Computed values

Compound & Space group & System & Theory & Remark & Result & measured \\
\hline
CoNiSi₄ & R-3m, #166 & (10-10)-plane biaxial strain: +0.5% & DFT-PBEsol & - & density of states within about 0.2 eV of the Fermi level 0.180 states/eV per atom; energy relative to the unstrained cell 0.633 meV/atom; mean in-plane stress, positive in tension 1.559 GPa & - \\
rock-salt HgTe & Fm-3m & started as rocksalt & DFT-PBEsol & - & formation energy -0.07 eV/atom & HgTe (F-43m): formation enthalpy -33.89 kJ/mol \\
S₄Se₄Sn₃Zr & - & nanosheet & DFT-PBE & doubtful & ionization energy 6.04 eV & - \\
TiO2 & Fd-3m & at 4.5 GPa & PBE0 & - & calculated band gap 5.80 eV & TiO2 (phase not stated) at ambient pressure: band gap 3.0 eV (298 K) \\
PPdTe & Cm, #8 & - & PBE+SOC & - & density of states within about 0.2 eV of the Fermi level 0.438 states/eV per atom; mean Fermi velocity 7.289 10⁵ m/s & - \\
MoSe₄Ta & P-3m1, #164 & (0001)-plane biaxial strain: +1.5% & PBE+D3(BJ) & - & strain normal to the (0001) plane -0.509 % & - \\
In₂N₃Sc & Cmc2₁, #36 & - & DFT-PBE & doubtful & hole mass (harmonic mean over directions) 4.059 m_e & - \\
Ca2PbSn5 & Pmmm & +3% shear strain between [100] and [001] & DFT-PBEsol & - & density of states within about 0.2 eV of the Fermi level 0.369 states/eV per atom; shear stress 0.961 GPa & - \\
W2CuAl5 & P4/mmm & +1.6% uniaxial strain along [100], other dimensions held & DFT-PBE & - & density of states within about 0.2 eV of the Fermi level 0.122 states/eV per atom; energy relative to the unstrained cell 3.060 meV/atom; uniaxial stress, positive in tension 3.954 GPa & - \\
InC & Fm-3m & - & DFT-PBEsol & - & density of states within about 0.2 eV of the Fermi level 0.512 states/eV per atom; mean Fermi velocity 7.871 10⁵ m/s; shear modulus (Hill average) 64.32 GPa; Young's modulus (Hill average) 167.6 GPa; elastic constant C11 244.2 GPa; elastic constant C12 90.76 GPa & - \\
antimony(III) telluride (Sb₂Te₃) & Pnma, #62 & (100)-plane biaxial strain: +1% & PBE+D3(BJ) & - & volume 31.9 Å³/atom & unstrained Sb2Te3 (R-3m): volume 31.24 Å³/atom (diffraction) \\
ordered Cd₀.₂₅Zn₀.₇₅S₀.₅Te₀.₅ & Cmm2, #35 & - & PBE0@PBE & - & calculated band gap 2.21 eV & - \\
Co₅Nb₂NiTi₂ & P4/mmm, #123 & - & DFT (LDA) & - & density of states within about 0.2 eV of the Fermi level 1.369 states/eV per atom; spin polarisation near the Fermi level -3.16 %; largest spin moment on one atom 0.684 μB & - \\
ordered Hf₀.₅Zr₀.₂₅Ti₀.₂₅N & Cmmm, #65 & shear strain of +3.6% between the [001] and [010] directions & DFT-PBEsol & - & density of states within about 0.2 eV of the Fermi level 0.355 states/eV per atom; energy relative to the unstrained cell 5.951 meV/atom; shear stress 4.943 GPa & - \\
ordered PtIn₁.₅Ga₀.₅ & P-4m2, #115 & ε_[100] = -2%, uniaxial & MACE-MPA-0 (machine-learned potential) & - & energy relative to the unstrained cell 1.724 meV/atom; uniaxial stress, positive in tension -1.199 GPa & - \\
Al3GaPAs3 & Pmm2 & - & DFT-PBEsol & - & formation energy -0.43 eV/atom & - \\